Simulation summary

According to DFT (r2SCAN), half-Heusler titanium cobalt antimonide has a volume per atom of 16.7 Å³ per atom. According to MS2, Hg3Cs2I8 in No. 8 has a volume per atom of 48.3 Å³ per atom. Experimentally, it has a volume of 45.23 Å³/atom (294 K, diffraction). According to vdW-DF3-opt2, Sn2ZnSr2OS6 in No. 113 has a volume per atom of 24.5 Å³ per atom. At the r2SCAN0 level, SnVRh2 in No. 139 shows a volume per atom of 15.1 Å³ per atom. Experiment gives SnVRh2 (I4/mmm) a volume of 15.04 Å³/atom (diffraction). At the vdW-DF3-opt2 level, szomolnokite (FeSO4·H2O) in C2/c shows a volume per atom of 10.0 Å³ per atom. Measurements on it find a volume of 10.12 Å³/atom (193 K, diffraction). According to revPBE, Pt2Nd in No. 227 has a volume per atom of 20.1 Å³ per atom. In the lab, it shows a volume of 18.98 Å³/atom (diffraction). At the B3LYP level, molybdenum oxydichloride (MoOCl2) in No. 12 (remark: it relaxed far from the starting structure) shows a volume per atom of 29.4 Å³ per atom. According to B3LYP, rubidium titanyl arsenate (RbTiO(AsO4)) in No. 33 has a volume per atom of 15.4 Å³ per atom. Measurements on it find a volume of 14.78 Å³/atom (10 K, diffraction).